First-principles data

At the revPBE+D3 level, LaSbS2Br2 [P21/c] shows an a-axis lattice constant of 8.734 Å, a lattice parameter b of 9.115 Å, a unit-cell parameter c of 16.683 Å and a ∠(a, c) of 104.87 deg. According to PET-OMat (a learned potential that was trained on PBE), at its own relaxed structure and not DFT's, Br<sub>3</sub>Ga [No. 14] has a volume per atom of 43 Å³ per atom. Measurements on it find a volume of 32.76 Å³/atom (diffraction). At the LAK level, CdI2-type Br<sub>2</sub>Co shows a volume per atom of 26 Å³ per atom. According to MS2, Ni<sub>3</sub>O<sub>6</sub>Te [No. 146] has an a-axis lattice constant of 5.097 Å and a unit-cell parameter c of 13.766 Å. In the lab, Ni3O6Te (R3) shows a = 5.106, c = 13.762 Å (295 K, X-ray powder diffraction). According to BLYP, Nowotny chimney-ladder Mn<sub>15</sub>Si<sub>26</sub> has a volume per atom of 13 Å³ per atom. In the lab, it shows a volume of 12.18 Å³/atom (diffraction). At the HSEsol level, ClI [No. 14] shows a calculated minimum direct band gap of 2.98 eV. According to HSE06+D3, BiCu3O2(SeO3)2Cl [Pmmn] has a spin magnetic moment μ<sub>S</sub> on the copper atom of 0.75 Bohr magnetons. At the BLYP level, marcasite-type P<sub>2</sub>Ru shows a volume per atom of 16 Å³ per atom. Experiment gives P2Ru (Pnnm) a volume of 14.42 Å³/atom (diffraction). According to vdW-DF3-opt2, rock-salt NTi has a bulk modulus of 293 GPa. In the lab, it shows a bulk modulus of 318 GPa (rock-salt). At the HSE06 hybrid DFT level, AuI<sub>3</sub>Rb [No. 12] (at the r2SCAN+rVV10 geometry) shows a calculated minimum direct band gap of 0.94 eV. According to r2SCANh, Te<sub>3</sub>Tl<sub>2</sub> [No. 9] has a calculated bandgap of 1.1 eV. Experimentally, Te3Tl2 (C2/c) has a band gap of 0.68 eV. At the r2SCAN+D3 level, orthorhombic Ag2SO4 [Fddd] shows an a-axis lattice constant of 5.530 Å, a lattice parameter b of 10.849 Å and a unit-cell parameter c of 12.548 Å. When it is measured, a = 5.796, b = 10.224, c = 12.667 Å (diffraction, on the paper's own axes).